Calculated properties

| formula | symmetry | system | functional | remark | result | observed |
|---|---|---|---|---|---|---|
| ordered BiSbSe0.5S0.5Te2 | - | nanosheet | DFT-r2SCAN | doubtful | ionization energy 5.04 eV | - |
| Si3CGe2 | Cm | - | DFT-PBEsol | - | density of states within about 0.4 eV of the Fermi level 0.145 states/eV per atom | - |
| NiPt2(0001) surface | P-3m1 | 12.9 Å film | WC | - | work function 5.47 eV | - |
| W5Ge2Si8 | C2/m | Ta substituting for W (site 3 of 3), 10% Ta | DFT-PBE | - | density of states within about 0.4 eV of the Fermi level 0.205 states/eV per atom | - |
| Al2Se3 | Cc | - | DFT-r2SCAN | - | shortest distance between two atoms 2.312 Å | - |
| BiLiS2 | R-3m | - | DFT-r2SCAN | - | volume 21.5 Å³/atom | - |
| Y4As2S3 | P-6m2 | Sr on the Y site (10-fold site), 1 in 12 | DFT-PBE | - | theoretical gap between filled and empty levels 0.000 eV | - |
| ordered Mg0.5Zn0.5Se(10-10) surface | P6_3mc | 3.6 Å film | DFT-PBE | - | electron affinity 3.50 eV | - |
| ordered Ta0.5Nb0.5P | Cm | - | PET-OMat-S (machine-learned potential) | - | shear modulus (Hill average) 112.1 GPa; Young's modulus (Hill average) 282.7 GPa; Poisson's ratio (Hill average) 0.262; longitudinal speed of sound in a polycrystal 6.319 km/s; transverse speed of sound in a polycrystal 3.591 km/s; elastic Debye temperature 471.3 K | - |
| Ga6SeS5 | - | Cd on the Ga site (site 3 of 6) in a sheet, 1 in 18 | HSEsol | - | theoretical widest gap near the Fermi level 2.194 eV; theoretical gap between filled and empty levels 0.811 eV; largest spin moment on one atom 0.176 μB | - |
| ordered In0.75Ga0.25P | P-43m | neutral O interstitial, 32-atom cell, from the pure elements | MACE-MPA-0 (machine-learned potential) | - | defect formation energy -1.60 eV | - |
| ordered In0.25Al0.5Ga0.25As0.75Sb0.25 | Cm | - | DFT-PBEsol | - | highest zone-centre vibration of the computed cell 346.9 cm⁻¹; energy of mixing from InGa3As3Sb and InAl3As3Sb in the Cm structure 4.961 meV/atom | - |
| Cr5P4I4 | P3m1 | S on the I site (3-fold site), 1 in 8 | MACE-MPA-0 (machine-learned potential) | - | substitution energy -0.36 eV | - |
| MoWNb(010) surface | Fmm2 | 11.3 Å film | DFT-PBE | doubtful: it includes the strain energy of another functional's geometry | surface energy 2.83 J/m2 | - |
| galena (PbS) | Fm-3m | neutral Pb antisite on the S site, 54-atom cell | DFT-HSE06 | - | theoretical gap between filled and empty levels 0.124 eV; largest spin moment on one atom 0.605 μB | - |
| 6H-ZnS | P63mc | neutral S vacancy (site 1 of 3), 36-atom cell | HSE06@PBE | - | theoretical widest gap near the Fermi level 2.619 eV; theoretical gap between filled and empty levels 2.619 eV | undoped ZnS (6H, P63mc): band gap = 3.84 eV |
| TaTiSi4 | F222 | Ga on the Si site (10-fold site), 1 in 24 | DFT-PBEsol | - | substitution energy 0.42 eV | - |
| H2CdO2 | P-3m1 | - | HSE06@PBE | - | theoretical band gap 3.23 eV | H2CdO2 (P-3m1): band gap = 4.45 eV (nanostructure, 40 nm, optical absorption) |
| W2S3Se | P3m1 | neutral W vacancy (next to 6 S), under +1% of biaxial strain in the (0001) plane, 24-atom cell | DFT (LDA) | doubtful: the moment doesn't fit the electron count, so bands are partly filled on this k-mesh | net spin moment of the cell 0.506 μB; largest spin moment on one atom 0.043 μB | - |
| Ni6PtPdCo6Fe2 | I4mm | - | DFT-PBE | - | density of states within about 0.4 eV of the Fermi level 1.074 states/eV per atom; spin polarisation near the Fermi level -65.40 %; largest spin moment on one atom 2.814 μB; energy of mixing from FeCo3PtNi3 and FeCo3PdNi3 in the P4mm structure -1.955 meV/atom | - |
| NiMoP | P-62m | Sb on the P site (3-fold site), 1 in 9 | DFT-r2SCAN | doubtful: it includes the strain energy of another functional's geometry | substitution energy 3.00 eV | - |
| chalcopyrite MgSiAs2 | I-42d | (110) surface, 10.5 Å film | DFT-PBEsol | - | mean distance to the nearest neighbour 2.392 Å; distance between the film's outermost nuclei 9.348 Å; shortest distance between two atoms 2.241 Å | - |
| Hf3S5Se | R3 | - | HSE06@PBE | - | theoretical smallest direct gap 2.401 eV | Hf3S5Se (alloy, P-3m1): band gap = 1.73 eV (300 K, optical absorption edge) |
| cubic AlP | - | Ge on the P site, 1 in 16 | PBE+D3 | doubtful | substitution energy 2.51 eV | - |